With N12, we obtain for AsGa4Sb3 (P3m1) an average volume per atom of 27.1 Å3/atom.
With LDA, we obtain for copper aluminum disulfide (P3m1) an average volume per atom of 17.8 Å3/atom. In experiments on CuAlS2 (I-42d), the volume is 18.38 Å³/atom (diffraction).